DFT results

[DFT (PBEsol)] AuCu2I3 (No. 156): computed electronic band gap = 0.51 eV
[DFT (PBEsol)] ordered Mg0.5Hg0.5Te5 (No. 12), 2 GPa: computed electronic band gap = 0.00 eV
[DFT (PBEsol)] Ga6AlP2As5 (No. 160): computed electronic band gap = 0.75 eV
[PBE0] ordered Hg0.25Zn0.75Se0.25S0.25Te0.5 (No. 8): computed electronic band gap = 1.82 eV
[hybrid DFT (HSE06)] SnPbSi2Ge4 (I-4), -1% biaxial strain in the (001) plane: computed electronic band gap = 0.49 eV
[PBEsol+D3(BJ)] defect chalcopyrite CdGa2Se4 (I-4), -1% biaxial strain in the (001) plane: computed electronic band gap = 1.38 eV; vs experimental value: unstrained CdGa2Se4 (I-4): band gap 2.43 eV
[PBE0] ordered Ge0.75Si0.25O2 (No. 65): computed electronic band gap = 5.00 eV
[DFT (PBE)] AlZn (No. 123): computed electronic band gap = 0.00 eV
[hybrid DFT (HSE06)] ordered CdSe0.5Te0.5 (No. 156): computed electronic band gap = 0.98 eV
[DFT (r2SCAN)] rutile TiO2 (No. 136): computed electronic band gap = 2.17 eV; vs experimental value: band gap 3.0 eV (rutile)
[DFT (PBEsol)] NaBiO2 (No. 166): computed electronic band gap = 0.90 eV
[HSE06@PBE] SnSe, sheet, under an in-plane biaxial strain of -1%: computed electronic band gap = 1.06 eV
[DFT (PBE)] ordered BaHf0.5Ti0.5O3 (No. 225): computed electronic band gap = 2.44 eV; vs experimental value: BaHf0.5Ti0.5O3 (alloy, amorphous): optical gap 4.6 eV (film, direct allowed transition fit, spectroscopic ellipsometry)
[rev-vdW-DF2] InBiS2 (No. 156), in the AgBiS2 lattice: computed electronic band gap = 0.00 eV
[hybrid DFT (HSE06)] B5P3As2 (No. 160), +3% [0001] uniaxial strain: computed electronic band gap = 1.63 eV
[PBE+D3(BJ)] ordered In0.2Ga0.8As (No. 44): computed electronic band gap = 0.00 eV; vs experimental value: In0.2Ga0.8As (alloy, F-43m): band gap 1.13 eV (film, 300 K, direct; epitaxial single crystal on (100) GaAs, n = 1e17-1e18 cm-3, electroreflectance)